crystal & space group & method & remark & result & observed \\
\hline
ordered Na0.5Li0.5Ga4 & No. 12 & DFT-LDA & doubtful: it includes the strain energy of another functional's geometry & formation energy per atom -0.14 eV/atom & - \\
ordered In0.8Ga0.2As & No. 160 & PET-MAD-S 1.6 (machine-learned potential) & without LO-TO splitting & highest phonon wavenumber at q = 0 (without LO–TO splitting) 253 cm^-1 & In0.8Ga0.2As (alloy, F-43m): highest zone-centre phonon = 250 cm⁻¹ (far-infrared reflectivity) \\